Calculated properties

HSE06+D3(BJ) gives triclinic C₁₂H₁₁Cl₃CoN₆ in P1̄ (at a pressure of 2 GPa) a computed bandgap of 3.68 eV.
HSE06+D3 gives CdPO2F in P21/m a mass density of 4.517 g cm⁻³, an average nearest-neighbor distance ⟨dNN⟩ of 1.855 Å, a unit cell dimension a of 5.835 Å, a cell parameter along the b axis of 3.768 Å, a unit-cell parameter c of 6.753 Å and a conventional unit-cell parameter β of 105.7 deg.
TPSS predicts that orthorhombic Cs₃AgH₄ in Imm2 (remark: doubtful) has a hole effective mass (harmonic mean over directions) of 1.233 mₑ.
optPBE-vdW gives rhombohedral Mg₃Pt₂In₂ in R3̄m a DOS near EF (about ±0.2 eV) of 0.306 states/eV per atom.
In the lab, unstrained Cr2N (P-31m) shows a volume of 9.97 Å³/atom (diffraction). r2SCAN-L gives beta-Cr2N in P-31m (+2% uniaxial strain along [1-100]) a volume of 9.7 Å3/atom.
PBEsol+DMFT predicts that tetragonal Fe₄Ir₃Ni in I4/mmm (remark: not the ground state) has a computed bandgap of 0.00 eV.
hybrid DFT (HSE06) gives cubic KBaSrO₆At in F4̄3m a computed bandgap of 3.51 eV.
DSH gives triclinic C₆H₅ClN₂ in P1̄ a computed lowest direct band-gap energy E_dir of 5.348 eV.